First-principles data

SnGeSi4 (space group P3m1) (uniaxially strained by -1.5% along [1-100]) was studied in DFT (PBE), where its V/N equals 23.1 Å3/atom.
Ag2PbGeTe4 (space group Ama2) (under biaxial strain of -1.6% in the (001) plane) was studied in TPSS, where its V/N equals 30.7 Å3/atom.
CdGeO3 ilmenite was studied in DFT (PBEsol), where its V/N equals 11.4 Å3/atom. Experiment gives CdGeO3 (C2/c) a volume of 13.41 Å³/atom (diffraction).
ScAu2FeO4 (space group C2/m) (under biaxial strain of -0.5% in the (001) plane) was studied in DFT (r2SCAN), where its V/N equals 13.1 Å3/atom.
Within PBE+U, rhombohedral LaFeO3 is found to have a V/N of 12.4 Å3/atom. In experiments on LaFeO3 (Pnma), the volume is 12.10 Å³/atom (50 K, diffraction).
Within PET-OMat-S (machine-learned potential), SrEuTi2O6 (space group Fm-3m) (at p = 9 GPa) is found to have a V/N of 11.7 Å3/atom.
Within DFT (PBE), α-quartz GeO2 (space group P3_221) is found to have a V/N of 14.4 Å3/atom. Measurements on it find a volume of 13.54 Å³/atom (298 K, diffraction).
Within rev-vdW-DF2, Hf2TiS6 (space group C2/m) is found to have a V/N of 20.9 Å3/atom.